Task: estimate the PET-OMat-S (machine-learned potential) result for monoclinic Cu2GeS3 (Cc) (-1.5% biaxial strain in the (001) plane).
Answer: volume 18.4 Å³ per atom

Q: What does PET-OMat-S (machine-learned potential) give for RhNi7 (Fm-3m)?
A: The volume is 11.3 Å³ per atom.

Task: estimate the optPBE-vdW result for RbKAg2Se2 (P-3m1).
Answer: volume 29.4 Å³ per atom

Q: What does GGA-PBEsol give for WMoCuPt (Pmmm)?
A: The volume is 14.3 Å³ per atom.

Task: estimate the r²SCAN result for NiZrO3 (R-3).
Answer: volume 11.4 Å³ per atom

Task: estimate the r2SCAN+rVV10 result for Ta2Si (P-3m1) (-2% biaxial strain parallel to (10-10)).
Answer: volume 17.3 Å³ per atom

Q: What does MACE-MPA-0+D3(BJ) (machine-learned potential) give for YSc2AlN4 (R3m)?
A: The volume is 11.2 Å³ per atom.

Q: What does PET-MAD-S 1.6+D3(BJ) (machine-learned potential) give for Mg3CdZn2O6 (P3m1)?
A: The volume is 12.3 Å³ per atom.

Q: What does revPBE0 give for PbSnTe2 (R3m)?
A: The volume is 36.4 Å³ per atom.

Task: estimate the GGA-PBEsol result for HfZr3 (Pmm2).
Answer: volume 22.3 Å³ per atom

Q: What does PET-OMAD-S (machine-learned potential) give for ZrPd2Cd (Fm-3m)?
A: The volume is 17.1 Å³ per atom.

Q: What does GGA-PBEsol give for MgTaCo2 (P4/mmm)?
A: The volume is 13.8 Å³ per atom.

Q: What does GGA-PBEsol give for WTiZr2S8 (C2/m)?
A: The volume is 20.0 Å³ per atom.

Task: estimate the r²SCAN result for V6AgNi (Pm-3).
Answer: volume 13.3 Å³ per atom

Q: What does DFT-LDA give for ZnSnCl6 (R-3)?
A: The volume is 21.3 Å³ per atom.

Task: estimate the r²SCAN result for MoNi2Zn (P4/mmm).
Answer: volume 12.2 Å³ per atom

Q: What does r2SCAN+SOC give for BaSrPt2Ge6 (Amm2)?
A: The volume is 21.1 Å³ per atom.

Task: estimate the r2SCAN+SOC result for Tl4H3F (I4/mmm).
Answer: volume 19.6 Å³ per atom

Task: estimate the HSE result for SrCaPt3Zn (R3m) (at 5 GPa).
Answer: volume 18.5 Å³ per atom

Task: estimate the DFT-LDA result for RbKAu4P2 (I-4).
Answer: volume 29.2 Å³ per atom

Q: What does SevenNet-l3i5 (machine-learned potential) give for Sr2IrBiO6 (P-1) (remark: not the ground state)?
A: The volume is 14.8 Å³ per atom.

Task: estimate the rigid-ion Morse (force field) result for TiGeO4 (I-4m2) (1 + 1 superlattice).
Answer: volume 10.8 Å³ per atom

Q: What does HSE give for Zr5Cr (Cmmm)?
A: The volume is 22.2 Å³ per atom.

Task: estimate the MACE-MPA-0+D3(BJ) (machine-learned potential) result for ilmenite-type CaSnO3.
Answer: volume 13.6 Å³ per atom
When it is measured, the volume is 13.29 Å³/atom (diffraction).